First-principles data

C14 HfMn2 (P63/mmc) / BEEF-vdW / lattice constant a: 4.982 Å / lattice constant c: 8.115 Å [measured: a = 4.995, c = 8.213 Å (diffraction)]
K2Cd(CN)4 (Fd-3m) / r²SCAN+rVV10 / lattice constant a: 12.763 Å [measured: a = 12.866 Å (cubic)]
C40 NbSi2 / BLYP / net moment: 0.00 μB per atom
cubic perovskite RbMnF3 / r²SCAN+D3 / lattice constant a: 4.221 Å [measured: a = 4.25 Å]
Na3Li(SO4)2·6H2O (R3c) / RPBE / calculated band gap: 4.94 eV
triclinic CuWO4 (P-1) / BEEF-vdW / energy of formation: -1.59 eV per atom [measured: formation enthalpy -1105 kJ/mol (298 K)]
huebnerite MnWO4, r²SCAN-relaxed geometry / HSE (remark: on the structure from r²SCAN) / electronic permittivity: 4.90 [measured: electronic permittivity 5.48 (monoclinic wolframite-type, single crystal, along b, 10 K, polarized infrared reflectivity)]
Eu2O2(SO4) (C2/c) / r²SCAN0 / volume: 12.2 Å³ per atom [measured: volume 12.36 Å³/atom (diffraction)]
YBCO (Ba2YCu3O7) / revTPSS / energy of formation: -1.86 eV per atom [measured: formation enthalpy -2660 kJ/mol, or -2.12 eV/atom (solution calorimetry)]
GdPt (Pnma) / r²SCAN / cohesive energy: 6.13 eV per atom
OsO2 (P42/mnm) / B3LYP / energy of formation: -1.08 eV per atom [measured: formation enthalpy -70.4 kcal/mol (298 K)]
CdI2-type VCl2 / r²SCAN0 / calculated least direct gap: 5.95 eV